| formula | symmetry | method | remark | volume [Å³/atom] | experiment |
|---|---|---|---|---|---|
| perovskite CrSmO3 | - | RPBE | - | 11.8 | CrSmO3 (Pm-3m): volume = 11.50 Å³/atom (diffraction) |
| CdI2-type VCl2 | P-3m1 | BLYP | it relaxed far from the starting structure | 44.1 | - |
| Heusler SnMnPd2 | - | r²SCAN0 | - | 16.4 | volume = 16.25 Å³/atom (diffraction) |
| hexagonal Mo3Zn2O8 | P63mc, hexagonal | r²SCAN+D3 | - | 10.9 | volume = 11.06 Å³/atom (293 K, diffraction) |
| chalcopyrite ZnSiP2 | - | r²SCAN+rVV10 | - | 18.8 | - |
| hexagonal Laves phase Al2Hf | - | vdW-DF3-opt2 | - | 17.1 | - |
| PtPb | P63/mmc | BLYP | - | 25.1 | volume = 21.49 Å³/atom (diffraction) |
| KTP-type RbTiO5As | - | r²SCAN0 | - | 14.7 | volume = 14.78 Å³/atom (10 K, diffraction) |
| Ir3Ge7-type Mo3Sb7 | - | r²SCAN+D4 | - | 22.0 | - |
| trigonal Al3Pt2 | P-3m1, trigonal | vdW-DF-cx | - | 16.0 | - |
| tetragonal AuHf | P4/nmm, tetragonal | r2SCAN meta-GGA | - | 19.3 | - |
| monoclinic Ca4LaO10B3 | Cm, monoclinic | r²SCANh | - | 12.9 | volume = 13.01 Å³/atom (diffraction) |
| perovskite FeDyO3 | - | DFT (PBE) | - | 11.4 | volume = 11.31 Å³/atom (293 K, diffraction) |
| alpha-Ti | - | LAK | - | 18.1 | volume = 17.66 Å³/atom (diffraction) |
| Cs2CuNbSe4 | Fddd | r²SCAN+rVV10 | - | 32.9 | volume = 33.39 Å³/atom (293 K, diffraction) |
| Re2P | Pnma | r²SCAN+D3 | - | 13.5 | volume = 13.62 Å³/atom (diffraction) |
| tetragonal InAgTe2 | I-42d, tetragonal | PBE+D3 | - | 33.5 | volume = 33.02 Å³/atom (diffraction) |
| α-MnAs | P63/mmc, hexagonal | r²SCAN+rVV10 | - | 17.1 | MnAs (Pnma): volume = 16.73 Å³/atom (diffraction) |
| hexagonal TaB2 | - | MACE-MPA-0 (a learned potential that was trained on PBE), at its own relaxed structure and not DFT's | - | 9.2 | volume = 8.90 Å³/atom (diffraction) |
| cubic Cd4As2Br3 | Pa-3, cubic | B3LYP | - | 31.4 | volume = 27.95 Å³/atom (150 K, diffraction) |
| orthorhombic GeS | Pnma | RPBE | it relaxed far from the starting structure | 33.8 | volume = 20.54 Å³/atom (diffraction) |
| NaLuS2 | R-3m | PBE0 | - | 21.8 | volume = 21.49 Å³/atom (293 K, diffraction) |
| γ-AgI | - | r²SCAN+D4 | - | 35.0 | volume = 34.31 Å³/atom (diffraction) |
| orthorhombic InBa2SbSe5 | Cmc21, orthorhombic | optB86b-vdW | - | 29.9 | volume = 29.56 Å³/atom (153 K, diffraction) |
| tetragonal CdTl4I6 | P4/mnc, tetragonal | PBE+D3 | - | 36.6 | volume = 37.16 Å³/atom (293 K, diffraction) |
| orthorhombic Cr3B4 | Immm, orthorhombic | r²SCAN+D4 | - | 8.0 | volume = 8.20 Å³/atom (diffraction) |
| cubic Sn2Ir | Fm-3m, cubic | r²SCAN+rVV10 | - | 21.3 | volume = 21.22 Å³/atom (diffraction) |
| monoclinic Ga2SrO4 | P21/c, monoclinic | r²SCAN+D3 | - | 14.2 | volume = 14.42 Å³/atom (diffraction) |
| HfAu3 | Pmmn | optB88-vdW | - | 18.3 | - |
| monoclinic BiCsGeS4 | P21/c, monoclinic | rev-vdW-DF2 | - | 28.4 | volume = 28.72 Å³/atom (153 K, diffraction) |
| α-SnSe | Pnma | rev-vdW-DF2 | - | 27.3 | SnSe (Fm-3m): volume = 27.27 Å³/atom (diffraction) |
| Rh2O3 | R-3c | DFT (PBE) | - | 10.8 | - |